crystal & symmetry & system & observed & functional & remark & result \\
\hline
Sr3SiO & Pnma & +2.4% biaxial strain in the (001) plane, other dimensions held & unstrained Sr3SiO (Pnma): band gap = 0.84 eV (powder, diffuse reflectance) & HSE06 hybrid DFT & - & computed minimum vertical band gap 0.909 eV \\
orthorhombic CrWB$_{8}$ & Pmn2$_{1}$, orthorhombic & at 8 GPa & - & GGA-PBEsol & - & V/N 7.7 A^3/atom \\
tetragonal BeZnSn$_{2}$As$_{4}$ & I$\bar{4}$2m, tetragonal & - & - & MACE-MPA-0 (machine-learned potential) & - & frequency of the lowest Γ-point optical mode (negative values denote imaginary frequencies) 72.42 cm^-1 \\
cubic RhIn$_{2}$ & Fm$\bar{3}$m, cubic & - & - & HSE06 hybrid DFT & without LO-TO splitting & highest phonon wavenumber at q = 0 (without LO–TO splitting) 163 cm^-1 \\
Si3C2Ge & Cm & +0.75% biaxial strain in the (001) plane & - & SevenNet-l3i5 (machine-learned potential) & - & V/N 13.7 A^3/atom \\
cubic Rb$_{2}$PdH$_{6}$ & Fm$\bar{3}$m, cubic & -0.5% biaxial strain in the (001) plane & - & GGA-PBEsol & - & V/N 16.7 A^3/atom \\
tetragonal Pt$_{5}$NiPdSi$_{2}$ & I$\bar{4}$m2, tetragonal & -0.5% biaxial strain in the (001) plane & - & PET-MAD-S 1.6 (machine-learned potential) & - & strain energy E$_{s}$ 0.599 meV per atom; average in-plane stress (σ$_{xx}$ + σ$_{yy}$)/2 (tensile > 0) -1.264 GPa \\
tetragonal Co$_{2}$NiIn & P4/mmm, tetragonal & - & - & r2SCAN meta-GGA & - & ΔH$_{f}$ 0.13 eV atom⁻¹ \\
monoclinic RhAg$_{3}$Cu$_{4}$ & P2/m, monoclinic & +0.8% biaxial strain in the (001) plane & - & r2SCAN meta-GGA & - & V/N 14.2 A^3/atom \\
orthorhombic Ni$_{2}$PtAl$_{5}$ & Imm2, orthorhombic & - & - & BEEF-vdW & - & near-Fermi-level density of states (DOS, window half-width ≈ 0.2 eV) 0.294 states/eV per atom \\
Ti17O47 & P2/m & - & - & MS-B86bl & - & magnetic moment 0.41 μB/atom \\
lithium niobate-type ZnGeO$_{3}$ & - & - & - & DFT-LDA & - & computed E$_{gap}$ 1.76 eV \\
IrAg7 & Fm-3m & on the lattice of IrPd7 & - & HSE06 hybrid DFT & - & near-Fermi-level density of states (DOS, window half-width ≈ 0.2 eV) 0.307 states/eV per atom \\
tetragonal LaScAl$_{2}$O$_{6}$ & P4/mmm, tetragonal & +2.25% shear strain between [100] and [001] & - & GGA-PBEsol & - & m$_{h}$* (harmonic average over directions) 0.769 m_0; strain energy E$_{s}$ 2.053 meV per atom; shearing stress 2.888 GPa \\
hexagonal MgSc$_{2}$N & P6$_{3}$/mmc, hexagonal & - & - & SevenNet-0 (machine-learned potential) & - & V/N 18.4 A^3/atom \\
tetragonal AgAl$_{3}$In$_{2}$Se$_{8}$ & P$\bar{4}$, tetragonal & - & - & PET-OMat-S (machine-learned potential) & - & ΔH$_{f}$ -0.67 eV atom⁻¹ \\
triclinic C$_{18}$H$_{14}$O$_{2}$S$_{2}$ & P$\bar{1}$, triclinic & at 2 GPa & - & rVV10 & without LO-TO splitting & highest phonon wavenumber at q = 0 (without LO–TO splitting) 3144 cm^-1 \\
rhombohedral CdGaPTe & R3m, rhombohedral & - & - & r2SCAN meta-GGA & - & V/N 26.8 A^3/atom \\
orthorhombic YRuPd & Imma, orthorhombic & - & - & r2SCAN meta-GGA & - & ΔH$_{f}$ -0.54 eV atom⁻¹ \\
orthorhombic Au$_{3}$Sn & Pmmn, orthorhombic & - & - & MACE-MPA-0 (machine-learned potential) & - & compression modulus 93 GPa \\
hexagonal MnFeGe & - & - & - & r2SCAN meta-GGA & - & near-Fermi-level density of states (DOS, window half-width ≈ 0.2 eV) 0.902 states/eV per atom; spin polarization P close to the Fermi level -61.48 %; max. atomic spin moment m$_{s}$ 3.580 μ_B \\
Co2Ni2Cu & R3m & - & - & GGA-PBEsol & - & ΔH$_{f}$ 0.04 eV atom⁻¹ \\
trigonal MgAl$_{2}$SnO$_{6}$ & P$\bar{3}$m1, trigonal & - & - & MACE-MPA-0+D3(BJ) (machine-learned potential) & - & C44 53.04 GPa; Poisson's ratio from the Hill-averaged bulk and shear moduli 0.264 \\
monoclinic TiSi$_{2}$O$_{6}$ & C2, monoclinic & +5.4% shear strain between [001] and [010] & - & r2SCAN meta-GGA & - & strain energy E$_{s}$ 3.069 meV per atom; shearing stress 1.313 GPa \\